{"compound": "Th3P4-type La3S4", "method": "r2SCAN+D4", "atomic volume [Å³/atom]": 23.7, "measured": "volume = 23.76 Å³/atom (diffraction)"}
{"compound": "lacunar spinel GaV4Se8", "space_group": "F-43m", "method": "LAK", "spin magnetic moment of V [Bohr magnetons]": 1.34}